1. GdLu₃S₆ (No. 11): r2SCAN ρ 6.54 g/cc, ΔE vs. competing phases 3 meV per atom, cohesive energy Ec 5.81 eV/atom
2. Cr6PtSi (Pm-3): r2SCAN ρ 8.17 g/cc, ΔE vs. competing phases 79 meV per atom, cohesive energy Ec 4.03 eV/atom, density of states at the Fermi level 0.63 per eV per atom
3. TlTaSBr₄ (No. 5): HSE06 calculated VBM–CBM gap 2.75 eV
4. YbAgSb (No. 62): PBE cell volume per atom 24.8 Å3/atom [experiment: volume 24.57 Å³/atom (diffraction)]
5. NaMn2N2 (I4/mmm): r2SCAN (remark: the magnetic order is undecided) maximum magnetic moment on an individual atom 2.96 μ_B, Js 0.00 T, magnitude of the spin polarisation of the Fermi-level density of states 0.0 %
6. Zn(OH)F (No. 62): r²SCAN+rVV10 cell volume per atom 9.2 Å3/atom [experiment: volume 9.38 Å³/atom (diffraction)]
7. ZrN (No. 194), spin-unpolarized: r2SCAN bulk modulus K 256 GPa [experiment: ZrN (Fm-3m): bulk modulus 248 GPa]
8. CaFe₂Co₃ (No. 191): PBE maximum magnetic moment on an individual atom 2.62 μ_B, Js 1.30 T, magnitude of the spin polarisation of the Fermi-level density of states 58 %, energy of the lowest non-ferromagnetic order relative to the ferromagnetic state 94 meV per magnetic atom
9. MgZn2P2 (I-42d): r²SCAN+rVV10 formation energy from the elements -0.41 eV/atom
10. La₂FeAs₄ (No. 42): r2SCAN ρ 6.30 g/cc, ΔE vs. competing phases 107 meV per atom, cohesive energy Ec 4.43 eV/atom, density of states at the Fermi level 0.29 per eV per atom
11. UOSe (No. 129): r2SCAN ρ 10.22 g/cc, cohesive energy Ec 6.30 eV/atom, density of states at the Fermi level 0.146 per eV per atom [experiment: density 10.4 g/cm³ (tetragonal)]
12. CsCdSb (No. 109): r²SCAN+rVV10 ρ 5.40 g/cc, ΔE vs. competing phases 131 meV per atom, cohesive energy Ec 2.04 eV/atom, density of states at the Fermi level 0.06 per eV per atom
13. Na2MnSnSe4 (I-4): r2SCAN ρ 3.81 g/cc, ΔE vs. competing phases 0 meV per atom, cohesive energy Ec 3.28 eV/atom
14. TaBO₄ (No. 141): PBEsol, harmonic lowest zone-centre optic phonon wavenumber calculated with PBEsol (negative when imaginary) 151 cm^-1, highest Γ-point phonon frequency without LO-TO splitting (PBEsol) 985 cm^-1, min ωph(q) over cell-doubling q (PBEsol, < 0 if imaginary) 98 cm^-1, PBEsol frequency of the most unstable phonon mode (negative, or 0 if no mode is unstable) 0 cm^-1, upper edge of the PBEsol phonon spectrum 1150 cm^-1, ⟨ωph⟩ from PBEsol 535 cm^-1
15. CdI2-type HfS₂: HSE06 calculated VBM–CBM gap 1.94 eV [experiment: band gap 2.01 eV (CdI2-type layered hexagonal, single crystal, 300 K, optical absorption)]
16. Cs2HgO2 (I4/mmm): PBE formation energy from the elements -1.04 eV/atom